## indium tantalate in Cmmm, strained +3% in shear between [010] and [100]
r2SCAN+D3(BJ)-ATM results
remark: without LO-TO splitting
top zone-centre optical mode: 816 1/cm
measured: unstrained InTaO4 (P2/c): highest zone-centre phonon = 829 cm⁻¹ (powder, Raman scattering)